First-principles data

We ran r²SCAN on hexagonal DyInPt in P-62m, no. 189 and found that its density is 12.17 g/cm³, its energy above competing phases is -69 meV/atom and its states at Fermi level is 0.80 per eV per atom. We ran HSE06, as a correction to r2SCAN+rVV10 on monoclinic In2Li2S6Si (010) in Cc, no. 9 (atoms: as cut, against: water) and found that its ionisation energy by HSE06 is 6.91 eV and its electron affinity by HSE06 is 3.67 eV. We ran r2SCAN+rVV10 on trigonal B4C16N16VZn in P-3m1, no. 164 and found that its bulk modulus is 21 GPa. We ran GGA-PBEsol on tetragonal AgAlV in P4/nmm, no. 129 and found that its formation energy is -0.17 eV/atom. We ran r²SCAN on ScRh3Si2 in Imma and found that its formation energy is -1.02 eV/atom. When rhombohedral Bi2Se4Sn in R-3m, no. 166 is calculated with r2SCAN+rVV10, the exfoliation energy is 18.8 meV/Å². We ran r2SCAN+rVV10 on orthorhombic HInS2 in Pmn21, no. 31 and found that its magnetic moment is 0.00 μB/atom. We ran r²SCAN on LiPd2Sn in Fm-3m and found that its volume is 15.6 Å³/atom. Measurements on it find a volume of 15.36 Å³/atom (diffraction). We ran r²SCAN on Sr5Sn3 in I4/mcm and found that its volume is 38.1 Å³/atom. When Sr5Sn3 (I4/mcm) is measured, the volume is 36.60 Å³/atom (diffraction). We ran r²SCAN on cubic CdCr4MnS8 in F-43m, no. 216 and found that its volume is 18.9 Å³/atom. We ran the study of a defect (r2SCAN, against HSE06's band edges) on interstitial zinc in orthorhombic AsPSnZn in I212121, no. 24 and found that its defect's formation energy in mid-gap, under the growth that favours it is 1.94 eV and its interstitial's formation energy in mid-gap, from its element is 1.80 eV. When monoclinic Se4Ti11 in C2/m, no. 12 is calculated with r²SCAN, the formation energy is -0.75 eV/atom.